Compound; Symmetry; Case; Method; Remark; Result; lab value
S; P3₁21; -; PBE+D3+SOC; doubtful: it relaxed to a cell whose proportions differ from the given one's by over 8%; mean atomic volume 25 Å³ per atom; S (Fddd): volume 25.32 Å³/atom (diffraction)
Si₃GeSn₂; P3m1; -; PET-OMat-S (machine-learned potential); -; formation energy per atom 0.2 eV/atom; -
Ti3VSi2Ge2; Pmmm; at 12 GPa; r2SCAN; -; lowest ω_opt(Γ) (< 0 if imaginary) 83.85 1/cm; -
LiCuAl2; Fm-3m; -; WC; -; "density of states within about 0.2 eV of the Fermi energy 0.224 states/eV per atom; average Fermi velocity 8.894 10⁵ m/s"; -
Mn₂Na₂AsP; P4mm; -; MACE-MPA-0 (machine-learned potential); not the ground state; "VRH shear modulus G 27.06 GPa; E_Hill 63.91 GPa; second-order elastic constant C11 83.09 GPa; second-order elastic constant C12 22.65 GPa; second-order elastic constant C13 18.70 GPa; second-order elastic constant C33 37.33 GPa"; -
IrRhAl₂ intermetallic; P4/mmm; -; r2SCAN; doubtful: it includes the strain energy of another functional's geometry; formation energy per atom -1.1 eV/atom; -
nickel silicide Ni₂Si₅; P4/mmm; -; MACE-MPA-0 (machine-learned potential); -; "second-order elastic constant C44 52.30 GPa; VRH Poisson's ratio 0.314; longitudinal sound velocity v_l (polycrystalline) 6.664 km/s; polycrystalline shear wave velocity 3.467 km/s; Debye temperature from elastic constants 484.2 K"; -
SrTaSbO6; F-43m; -; MACE-MPA-0+D3(BJ) (machine-learned potential); -; mean atomic volume 14 Å³ per atom; -
gallium aluminum nitride Ga₂AlN₃; P3m1; +2.4% uniaxial strain parallel to [0001]; LDA; -; computed E_g (direct) 2.255 eV; Ga2AlN3 (alloy, P63mc): band gap 4.09 eV (film, photoluminescence peak)
Ga5As4Sb; R3m; -3% biaxial strain in the (10-10) plane; vdW-DF-C09; -; computed E_g 0.0 eV; -
cadmium zinc sulfide CdZnS₂; R3m; -; PBEsol; -; mean atomic volume 22 Å³ per atom; -
mercury barium cobalt oxide HgBa₂CoO₄; P4/mmm; uniaxial ε_[100] = +1.5%, ε_⊥ = 0; PBEsol; -; "mean nearest-neighbour distance 2.150 angstrom; minimum first-shell distance around Co 1.876 angstrom; maximum distance from Co to its first-shell neighbors 1.904 angstrom"; -
lithium aluminum telluride LiAlTe₂; R3m; -; rev-vdW-DF2; doubtful: the gap is so narrow that the bands may be inverted; hole effective mass (harmonic mean over directions) 0.455 m₀; -
α-MoSi₂; I4/mmm; (110) biaxial strain, ε = -1%; AM05; -; computed E_g 0.0 eV; -
ScInN2; R-3m; +3% biaxial strain in the (11-20) plane; PBE; -; mean atomic volume 13 Å³ per atom; -
ZrHfGeSiO₈; P-1; -; LDA; -; hole effective mass (harmonic mean over directions) 1.677 m₀; -